DFT results

B3N2As in P-6m2; LDA; atomic volume 11.8 Å³ per atom
tetragonal FeCr2CSn in P4/mmm, tetragonal; MACE-MPA-0 (machine-learned potential) (remark: without LO-TO splitting); highest-frequency Γ mode without LO–TO splitting 563 cm⁻¹
tetragonal SrCaZrTiO6 in P-42c, tetragonal, +1% [001] uniaxial strain; rigid-ion Morse (force field); atomic volume 12.8 Å³ per atom
CuCoPtNi in Pmmm; vdW-DF-C09; net magnetic moment μ 0.65 μ_B/atom
ScZnInO4 in R3m; mBJ; CBM effective mass 0.40 m_0
tetragonal HfNiSi2 in P4/mmm, tetragonal; r2SCAN; electronic DOS in a window of about ±0.2 eV centered on the Fermi energy 0.422 states/eV per atom; ⟨vF⟩ 5.427 10⁵ m/s
Cr2IBr5, sheet, -1% biaxial strain in its plane; PBEsol (remark: doubtful); ionization potential (IP) 6.01 eV
rhombohedral Cs4ZrSnI12 in R-3m, rhombohedral, +2.25% isotropic strain within the (11-20) plane; PBE; cell parameter along the c axis 42.52 Å; density 4.184 g/cm3; average nearest-neighbor distance 3.190 Å; shortest center-to-vertex distance in the Sn coordination polyhedron 2.910 Å; largest Sn–ligand distance in the first coordination shell 2.921 Å; out-of-plane strain normal to (11-20) -1.289 %
Mn2CoNi in P2/m, +1.2% biaxial strain in the (001) plane; PBEsol; electronic DOS in a window of about ±0.2 eV centered on the Fermi energy 1.690 states/eV per atom; ⟨vF⟩ 2.486 10⁵ m/s; E_strain 5.892 meV per atom; average in-plane normal stress (+ tensile, − compressive) 7.408 GPa
TlGaPAs in Pmm2, +2% uniaxial strain along [001]; r2SCAN+D3(BJ) (remark: without LO-TO splitting); highest-frequency Γ mode without LO–TO splitting 325 cm⁻¹
tetragonal PbZnSSe in P4/mmm, tetragonal; PET-OMat-S (machine-learned potential); atomic volume 23.8 Å³ per atom
Na6SnWO8 in P2, -1.2% biaxial strain in the (001) plane; PBEsol; atomic volume 12.0 Å³ per atom
NaCsGeCl6 in F-43m, +1.6% biaxial strain in the (110) plane, other dimensions held; HSE06@PBE; theoretical minimum vertical band gap 2.797 eV
trigonal Zn3S2Se in P3m1, trigonal, under 3 GPa pressure; PBEsol; lowest ω_opt(Γ) (< 0 if imaginary) 50.89 cm⁻¹
tetragonal TiVO4 in I-4m2, tetragonal, initial space group Imm2; vdW-DF-C09 (remark: doubtful: it includes the strain energy of another functional's geometry); relative total energy (P21/c phase taken as zero) 44.13 meV per atom
cubic AgInSn in F-43m, cubic; PBE; enthalpy of formation 0.13 eV per atom
rhombohedral GaAl6As6Sb in R3m, rhombohedral, -1.5% isotropic strain within the (0001) plane; PET-OMat-S+D3(BJ) (machine-learned potential); atomic volume 23.1 Å³ per atom
SnZnTe2, freestanding sheet, under an in-plane biaxial strain of +1.5%; PBE; harmonic mean of the directional hole effective masses 0.814 m_0; E_strain 3.308 meV per atom; average in-plane stress (tensile positive) 0.854 N/m
YHF in F-43m, at 12 GPa; PBE; lowest ω_opt(Γ) (< 0 if imaginary) 352.2 cm⁻¹
tetragonal MnFe2Ni in P4mm, tetragonal; PET-OMat-S (machine-learned potential); lowest ω_opt(Γ) (< 0 if imaginary) 153.0 cm⁻¹
wurtzite GaN, ε = +2% along [0001], all other strain components zero; PBEsol; average nearest-neighbor distance 1.954 Å; shortest center-to-vertex distance in the Ga coordination polyhedron 1.954 Å; largest Ga–ligand distance in the first coordination shell 1.976 Å
trigonal LuF3 in P-3c1, trigonal; PBEsol; a-axis length 6.557 Å; cell parameter along the c axis 6.755 Å; density 9.188 g/cm3; average nearest-neighbor distance 2.222 Å; shortest center-to-vertex distance in the Lu coordination polyhedron 2.189 Å; largest Lu–ligand distance in the first coordination shell 2.387 Å; vs experiment: LuF3 (Pnma): density 8.3 g/cm³
trigonal B2NP in P-3m1, trigonal, under 3 GPa pressure; LDA; electronic DOS in a window of about ±0.2 eV centered on the Fermi energy 0.096 states/eV per atom
rhombohedral Co2Cu3Al2 in R3m, rhombohedral, +0.5% isotropic strain within the (0001) plane; PBEsol; atomic volume 12.1 Å³ per atom
Sc2InAlN4 in Cmmm, -1% uniaxial strain along [100]; MACE-MPA-0 (machine-learned potential); E_strain 1.272 meV per atom; tension-positive uniaxial stress -3.678 GPa
hexagonal CsMgCl3 in P63/mmc, hexagonal; revTPSS; theoretical minimum vertical band gap 5.582 eV; vs experiment: band gap 8.5 eV
WC-type MoP; AM05; atomic volume 14.0 Å³ per atom; vs experiment: volume 14.35 Å³/atom (diffraction)
GaSe, freestanding sheet, uniaxial Δa/a0 = +1%, with a the shortest lattice vector; HSE06@PBE; theoretical minimum vertical band gap 2.588 eV
cubic Laves phase YAl2; r2SCAN; atomic volume 20.2 Å³ per atom
Hf2PtS5Se, sheet; HSE06; theoretical minimum vertical band gap 2.029 eV
trigonal In8Te3Se3S2 in P3m1, trigonal, -1.2% [1-100] uniaxial strain; HSE06@PBE; theoretical energy band gap 0.69 eV
Cd4STe3 in Pmm2, on the lattice of Hg4STe3; Stillinger-Weber (force field); polycrystalline shear modulus in the Voigt-Reuss-Hill approximation 23.09 GPa; modulus of elasticity (Hill average) 59.59 GPa; Hill-averaged Poisson ratio 0.290; vL (polycrystal) 3.689 km/s; shear sound speed (polycrystalline) 2.005 km/s; elastic Debye temperature θD 211.4 K